formula, symmetry, case, expt., functional, result
cesium uranate, I4/mmm, "+2.25% biaxial strain parallel to (001), zero out-of-plane strain", -, DFT-PBEsol, E_strain 9.809 meV atom⁻¹; ⟨σ∥⟩ (tension positive) 3.246 GPa
α-lead(II) oxide, P4/nmm, +2% axial strain along [100] at fixed cross-section, "unstrained PbO (P4/nmm): smallest direct gap 2.84 eV (300 K, optical absorption)", DFT (LDA), computed minimum direct band gap 2.250 eV
Mo5CoPd3Pt, Pmm2, -, -, MACE-MPA-0 (machine-learned potential), compression modulus 239 GPa
silicon ditelluride, I4/mcm, under 4.5 GPa pressure, -, DFT (LDA), atomic volume 23.4 Å³/atom
Ca2CdSb2, Cmc21, -, "Ca2CdSb2 (Pnma): volume 29.25 Å³/atom (120 K, diffraction)", SevenNet-l3i5 (machine-learned potential), atomic volume 30.1 Å³/atom
Ba3Ag3AuIn2, Cm, biaxially strained by -0.5% in the (100) plane, -, DFT-r2SCAN, lattice parameter a 12.26 Å; lattice parameter b 4.958 Å; cell length c 9.539 Å; D_calc 7.118 g/cc; average nearest-neighbour interatomic distance 3.033 Å; shortest Ag nearest-neighbour distance 2.819 Å
Ag2ZnSnS3Te, Cm, "Cm-ordered, unlike-pair fraction 67%", -, PET-OMat-S (machine-learned potential), "E − E(Cm order, 100% unlike pairs) 19.93 meV atom⁻¹"
SnSTe, P2_1/m, -, -, DFT (LDA), heat of formation -0.29 eV/atom